DFT results

Calculations on CdI2-type PtSe2 with PBE+D3(BJ) yield an average volume per atom of 19.8 Å^3/atom. Experimentally, PtSe2 (P-3m1) has a volume of 20.18 Å³/atom (diffraction).
With GGA-PBEsol, we obtain for alpha-Ca2SiO4 (P-3m1) an E_f of -3.04 eV/atom. In experiments on Ca2SiO4 (monoclinic, P21/c), the formation enthalpy is -2255.2 kJ/mol (298 K).
Calculations on Cs2PbGeI6 (Fm-3m) with r²SCAN (remark: without LO-TO splitting) yield a highest optical phonon frequency at Γ of 124 1/cm.
Calculations on Mg4CoPt4Sn6 (R3m) with GGA-PBE yield an average volume per atom of 21.2 Å^3/atom.